[DFT (r2SCAN)] Hf3C2 in C2/m: calculated energy gap = 0.00 eV
[hybrid DFT (HSE06)] GdInBr6 in C2: calculated energy gap = 3.70 eV
[r2SCAN+rVV10] TiPb9O11 in P4: calculated energy gap = 1.98 eV
[hybrid DFT (HSE06)] IrSi29N40 in P1: calculated energy gap = 1.94 eV
[an optimally tuned hybrid with spin-orbit coupling] HgAg2SiTe2S2 in C2: calculated energy gap = 1.35 eV
[hybrid DFT (HSE06)] Pt2AgSe4 in P2/m: calculated energy gap = 0.69 eV
[DD-r2SCANH with spin-orbit coupling] ULa6O12 in R-3: calculated energy gap = 4.38 eV
[evGW0] ZrAg2Te3 in C2/m: calculated energy gap = 1.02 eV
[hybrid DFT (HSE06)] VTe4 in P4/mcc: calculated energy gap = 0.25 eV
[r2SCAN+rVV10] CF4 in C2/c: calculated energy gap = 10.50 eV
[DD-r2SCANH with spin-orbit coupling] Nb3KO8 in P2_1/m: calculated energy gap = 6.23 eV; vs experimental value: Nb3KO8 (Cmcm): optical gap 3.06 eV (solid-state synthesis, photocatalyst powder)
[hybrid DFT (HSE06)] Lu16Bi15AuO48 in R3: calculated energy gap = 1.84 eV
[G0W0 with spin-orbit coupling] Zn3Ta2O8 in C2/c: calculated energy gap = 5.87 eV; vs experimental value: band gap 4.5 eV (powder, UV-Vis diffuse reflectance)
[hybrid DFT (HSE06)] Al3LiAs2Te2 in P-4m2: calculated energy gap = 2.05 eV
[G0W0 with spin-orbit coupling] orpiment (As2S3): calculated energy gap = 2.99 eV; vs experimental value: band gap 2.5 eV (monoclinic)
[hybrid DFT (HSE06)] ScSbSe3 in R3m: calculated energy gap = 1.14 eV
[hybrid DFT (HSE06)] Zn16Hf15VO48 in P1: calculated energy gap = 3.19 eV
[hybrid DFT (HSE06)] CaMnI4 in C2/m: calculated energy gap = 3.86 eV
[hybrid DFT (HSE06)] Zn2CaN2 in P-3m1: calculated energy gap = 1.89 eV; vs experimental value: band gap 1.9 eV (crystalline Zn2CaN2, powder, 300 K, optical absorption)
[hybrid DFT (HSE06)] ordered Sn0.9375Si0.0625H4 in P1: calculated energy gap = 6.16 eV
[r2SCAN+rVV10] 2H-SnS2: calculated energy gap = 1.72 eV; vs experimental value: band gap 2.2 eV (n-type)
[G0W0 with spin-orbit coupling] Al2Te3 in Pmmn: calculated energy gap = 1.73 eV; vs experimental value: Al2Te3 (phase not stated): band gap 2.4 eV
[hybrid DFT (HSE06)] GeSb4Se4 in P-3m1 (remark: without spin-orbit coupling): calculated energy gap = 0.00 eV
[hybrid DFT (HSE06)] BaHfS3 in Pnma: calculated energy gap = 2.04 eV